Computed values

| crystal | symmetry | system | theory | remark | result | observed |
|---|---|---|---|---|---|---|
| HfZr3N4 | Pm-3m | - | DFT (r2SCAN) | - | density ρ 8.848 g/cm3; mean distance to the closest neighbouring atom 2.284 Å; a 4.569 Å; average distance from Zr to its 6 nearest neighbors 2.284 Å; average distance from Hf to its 6 nearest neighbors 2.284 Å | - |
| α-Ga2O3(0001) surface | - | 6.7 Å film | DFT-PBEsol | - | electron affinity χ 4.05 eV | Ga2O3 (C2/m): electron affinity = 4 eV |
| KFe2S3 | Cmcm | (110) surface, 13.3 Å film | PET-OMat-S (machine-learned potential) | - | γ_surf 0.10 J/m2 | - |
| AgAlAs2P2 | C2 | - | PBE+D3 | - | calculated maximum gap around the Fermi energy 0.932 eV; calculated gap between the highest occupied and lowest unoccupied levels 0.932 eV | - |
| Pb2SnS2Se | P3m1 | neutral Pb-site vacancy (next to 3 S and 3 Se), 24-atom cell, from the pure elements | DFT-PBE | - | ΔEf 1.21 eV | - |
| Sn2GeSi | P3m1 | - | TPSS | - | DOS near EF (about ±0.4 eV) 0.141 states/eV per atom | - |
| Ga4NAs3 | Cm | - | DFT (r2SCAN) | - | DOS near EF (about ±0.4 eV) 0.051 states/eV per atom | - |
| Bi2Sb4Se6Te3 | C2/m | 2D form, 1 layer | PBEsol+D3(BJ) | - | ionization energy 5.36 eV | - |
| Y3ScIn4Al4N12 | P3m1 | C substituting for N (site 4 of 6), 1 in 12 | DFT-PBEsol | - | a 6.432 Å; lattice constant c 7.776 Å; mean dopant-site bond length (CN = 6) 2.317 Å; relative change in volume per atom 1.021 % | - |
| GaAlSbAs | I212121 | - | DFT-PBE | - | average distance from Sb to its 4 nearest neighbors 2.676 Å | - |
| Li2PtSb(110) surface | F-43m | 4.5 Å film | DFT (r2SCAN) | - | γ_surf 0.62 J/m2 | - |
| IrCoNiSi6 | P3m1 | - | DFT-PBEsol | - | V/N 13.5 Å3/atom | - |
| Ge2SSe | Cm | (010) surface, 7.7 Å film | RPBE | - | ionization energy 4.75 eV | Ge2SSe (alloy, Pnma): ionisation energy = 5.6 eV (XPS) |
| SnGeSSe3 | - | sheet | DFT-PBE | doubtful | ionization energy 5.77 eV | - |
| Sc3In2N5(110) surface | I4/mmm | 6.9 Å film | DFT (r2SCAN) | - | electron affinity χ 3.26 eV | - |
| InGaBiI(10-10) surface | P63mc | 13.2 Å film | DFT-PBE | - | ionization energy 4.81 eV | - |
| Ti2GeSi3 | P2 | Bi replacing Ge (site 1 of 2), 1 in 6 | DFT-PBEsol | - | energy of substitution 1.95 eV | - |
| α-quartz SiO2 | P3221 | (0001) surface, 7.3 Å film | PBE+D4 | - | electron affinity χ 4.69 eV | SiO2 (amorphous): electron affinity = 0.9 eV (300 K, approximate) |
| CdCoTe2 | R3m | - | DFT (LDA) | not the ground state | E_form 0.07 eV/atom | - |
| Ta2O5(010) surface | Cmmm | 13.0 Å film | DFT-PBEsol | - | γ_surf 0.75 J/m2 | - |
| Hg2Sb2Te5 | P-3m1 | neutral Hg on the Te site (next to 6 Hg), 36-atom cell, from the pure elements | PBE+D3(BJ) | - | ΔEf 0.27 eV | - |
| Ga2PSb | P3m1 | neutral Sb on the P site, 36-atom cell, from the pure elements | SevenNet-0 (machine-learned potential) | - | ΔEf 0.51 eV | - |
| HfZrO4(010) surface | Pmmn | 5.4 Å film | RPBE | doubtful: it includes the strain energy of another functional's geometry | γ_surf 1.41 J/m2 | - |
| Nb2As3P(100) surface | C2/m | 13.8 Å film | DFT-PBE | - | γ_surf 0.96 J/m2 | - |